DFT results

LDA run on L21 Ni2MnSn finished: lattice constant a = 5.886 Å; vs measured: a = 6.046 Å (L2_1 Heusler austenite)
revPBE run on Ba2InSbSe5 (space group Cmc21) finished: lattice constant a = 4.375 Å, lattice constant b = 19.586 Å, lattice constant c = 13.499 Å; vs measured: a = 4.305, b = 18.968, c = 13.034 Å (153 K, X-ray diffraction, on the paper's own axes)
vdW-DF3-opt2 run on chromium(III) sulfate (space group R-3) finished: lattice constant a = 8.110 Å, lattice constant c = 22.066 Å; vs measured: a = 8.124, c = 21.944 Å (diffraction)
LAK run on rhodium silicide (space group P21/c) finished: lattice constant a = 4.600 Å, lattice constant b = 4.603 Å, lattice constant c = 5.616 Å, cell angle β = 114.78 degrees; vs measured: a = 4.588, b = 4.568, c = 5.535 Å (on the paper's own axes)
r2SCAN run on β-cesium sulfate finished: lattice constant a = 8.279 Å, lattice constant b = 6.259 Å, lattice constant c = 10.961 Å; vs measured: a = 6.26 Å (oP28, on the paper's own axes)
vdW-DF3-opt2 run on cotunnite-type lead bromide finished: lattice constant a = 7.985 Å, lattice constant b = 4.729 Å, lattice constant c = 9.605 Å; vs measured: a = 8.059, b = 4.732, c = 9.54 Å (diffraction, on the paper's own axes)
HSEsol run on L12 HfRh3 finished: lattice constant a = 3.872 Å; vs measured: a = 3.911 Å (Cu3Au type)
PBEsol run on hexagonal cerium(III) oxide finished: lattice constant a = 3.789 Å, lattice constant c = 5.946 Å; vs measured: a = 3.891, c = 6.062 Å (hexagonal A-type, powder X-ray diffraction)
rVV10 run on indium arsenide finished: lattice constant a = 6.217 Å; vs measured: a = 6.04 Å (zincblende, 293 K)
optB86b-vdW run on Ba3Ta2Se9 (space group P21/c) finished: lattice constant a = 7.320 Å, lattice constant b = 12.366 Å, lattice constant c = 17.549 Å, cell angle β = 97.29 degrees; vs measured: a = 7.358, b = 12.374, c = 17.593 Å (monoclinic Ba3TM2Se9 type, 273 K, single-crystal XRD, on the paper's own axes)
revPBE+D3 run on CsDyCdSe3 (space group Cmcm) finished: lattice constant a = 4.204 Å, lattice constant b = 15.921 Å, lattice constant c = 10.993 Å; vs measured: a = 4.242, b = 15.827, c = 11.083 Å (153 K, diffraction, on the paper's own axes)
HSEsol run on lithium triniobate (space group P21/c) finished: lattice constant a = 7.410 Å, lattice constant b = 4.983 Å, lattice constant c = 15.183 Å, cell angle β = 107.48 degrees; vs measured: a = 7.459, b = 5.034, c = 15.27 Å (crystal structure determination, on the paper's own axes)
PBE run on β-gallium(III) selenide finished: lattice constant a = 6.813 Å, lattice constant b = 12.006 Å, lattice constant c = 6.771 Å, cell angle β = 108.57 degrees; vs measured: a = 6.66 Å (diffraction structure determination, on the paper's own axes)
revPBE run on ScRh3 (space group Pm-3m) finished: lattice constant a = 3.947 Å; vs measured: a = 3.909 Å (diffraction)
vdW-DF3-opt2 run on Ba5(BO3)3F (space group Pnma) finished: lattice constant a = 7.573 Å, lattice constant b = 14.738 Å, lattice constant c = 10.285 Å; vs measured: a = 7.608, b = 14.83, c = 10.287 Å (293 K, diffraction, on the paper's own axes)
revPBE run on B2 cesium iodide finished: lattice constant a = 4.827 Å; vs measured: a = 4.562 Å (CsCl structure, x-ray diffraction)
PBE0 run on NaIn(TeO3)2 (space group Pbca) finished: lattice constant a = 8.338 Å, lattice constant b = 13.665 Å, lattice constant c = 10.662 Å; vs measured: a = 8.265, b = 13.568, c = 10.673 Å (298 K, diffraction, on the paper's own axes)
PBE0 run on Mn5Si3-type Zr5Si3 (space group P63/mcm) finished: lattice constant a = 7.968 Å, lattice constant c = 5.548 Å; vs measured: a = 7.87, c = 5.547 Å (impurity-stabilised (C, N, B or O))
r2SCAN run on β-sodium borohydride (space group P42/nmc) finished: lattice constant a = 4.283 Å, lattice constant c = 5.791 Å; vs measured: a = 4.332 Å (low-temperature tetragonal, below 190 K, X-ray diffraction)
PBE+D3 run on Li2MoO3(TeO3) (space group P21/c) finished: lattice constant a = 5.358 Å, lattice constant b = 13.089 Å, lattice constant c = 8.411 Å, cell angle β = 124.91 degrees
r2SCAN run on chalcopyrite lithium gallium telluride (space group I-42d) finished: lattice constant a = 6.378 Å, lattice constant c = 11.854 Å; vs measured: a = 6.338, c = 11.701 Å (chalcopyrite, 300 K, powder XRD)
r2SCAN0 run on AuCu3-type uranium trialuminide finished: lattice constant a = 4.288 Å; vs measured: a = 4.287 Å (cubic)
RPBE run on BaV2O6·H2O (space group P212121) (remark: it relaxed far from the starting structure) finished: lattice constant a = 7.606 Å, lattice constant b = 9.221 Å, lattice constant c = 11.010 Å
r2SCANh run on rock-salt sodium fluoride (space group Fm-3m) finished: lattice constant a = 4.582 Å; vs measured: a = 4.614 Å (halite type)